MACE-MPA-0 (machine-learned potential) gives the (001) surface of RhNi2Al3 (C2/m) (18.7 Å film) a surface energy of 1.46 J/m².

DFT (PBE) gives Zn4SSeTe2 (010) (Cm, No. 8) (6.3-Å-thick slab) a surface energy of 0.27 J/m².

DFT (PBEsol) gives MgCdZnO3 (P3m1, No. 156) (remark: doubtful: it includes the strain energy of another functional's geometry) a formation energy of -1.68 eV per atom.

DFT (PBEsol) gives TaReS2Te2 (Imm2) a formation energy of -0.58 eV per atom.

DFT (PBEsol) gives Li11Mg (P-6m2) a lattice constant a of 3.090 Å and a lattice constant c of 29.85 Å.

revPBE gives Sc3In2AlN6 (C2/m, No. 12) (remark: doubtful) a hole mass (harmonic mean over directions) of 0.729 m_e.

DFT (PBE) gives In2BiTe3 (10-10) (P-3m1, No. 164) (3.8-Å-thick slab) a work function of 4.30 eV.

MACE-MPA-0 (machine-learned potential) gives RuCoSi2 (001) (P2_1, No. 4) (9.1-Å-thick slab) a surface energy of 1.96 J/m².

Measurements on AlAs (F-43m) find an ionisation energy of 6 eV. hybrid DFT (HSE06) predicts that the (110) surface plane of AlAs (aluminum arsenide) (10.1-Å-thick slab) has an ionization potential of 5.80 eV.

PBE+rVV10L gives MoCr2Si6 (001) (C222, No. 21) (19.3-Å-thick slab) (remark: doubtful) a work function of 4.31 eV.

MACE-MPA-0 (machine-learned potential) predicts that VWSi4 (C2/m, No. 12) has a bulk modulus of 239 GPa.

DFT (r2SCAN) predicts that a 2D sheet of V2Cl2FBr3 (remark: doubtful) has an electron affinity of 5.85 eV.

rev-vdW-DF2 predicts that TaNiSi2 (100) (Pmn2_1, No. 31) (8.2-Å-thick slab) has a work function of 4.63 eV.

DFT (PBE) gives Ti replacing Al (Ti_Al) in Li2GaAlO4 (C222_1, No. 20) (Ti doping level: 25%) a largest spin moment on one atom of 0.582 μB.

PET-MAD-S 1.6 (machine-learned potential) gives ZrSiC2 (P63mc) an elastic constant C44 of 38.54 GPa, a Poisson's ratio (Hill average) of 0.309, a longitudinal speed of sound in a polycrystal of 7.477 km/s, a transverse speed of sound in a polycrystal of 3.927 km/s and an elastic Debye temperature of 550.4 K.

DFT (PBE) gives a neutral interstitial H atom (H_i) in TaW3Si8 (C2/m, No. 12) (pure-element reservoirs, 36-atom supercell) a formation energy of 0.87 eV.

PET-OMat-S (machine-learned potential) predicts that the (0001) surface of rhombohedral Sb (R-3m) (14.7 Å film) has a surface energy of 0.19 J/m².

DFT (LDA) gives a (11-20)-oriented slab of CaMg2Bi2 (film thickness ~10 Å) a calculated smallest direct gap of 0.603 eV.

DFT (PBE) gives a neutral S-on-Se antisite defect (S_Se) in PdSeS (Pca2_1, No. 29) (24 atoms per supercell) (remark: doubtful) a density of states within about 0.4 eV of the Fermi level of 0.207 states/eV per atom.

In the lab, PbZr0.5Ti0.5O3 (alloy, P4mm) shows a refractive index of 2.54 (film, ellipsometry at 633 nm). In the lab, PbZr0.5Ti0.5O3 (perovskite, P4mm) shows an electronic permittivity of 5.64 (film, spectroscopic ellipsometry). DFT (PBEsol) predicts that Pb2ZrTiO6 (I4mm) has a mean electronic relative permittivity of 6.875, a long-wavelength refractive index (mean over directions) of 2.622 and a birefringence (extraordinary less ordinary index) of -0.061.

HSE06@PBE predicts that GaAlN2 (100) (Pmn2_1, No. 31) (7.9-Å-thick slab) has an ionization potential of 6.60 eV.

SevenNet-0+D3(BJ) (machine-learned potential) gives a neutral Ti vacancy (site 1 of 2) in BaSrTi2O6 (P4mm) (30-atom cell, from the pure elements) a formation energy of 14.23 eV.

r2SCAN+D3(BJ) gives WS3 (tungsten trisulphide) (P4/ncc, No. 130) a formation energy of -0.46 eV per atom.

PBE+D3(BJ) gives Cl replacing Se (Cl_Se) (site 2 of 2) in In4TeSe2S (P3m1, No. 156) (substitution level 1/8) (remark: doubtful) a net spin moment of the cell of 0.111 μB and a largest spin moment on one atom of 0.008 μB.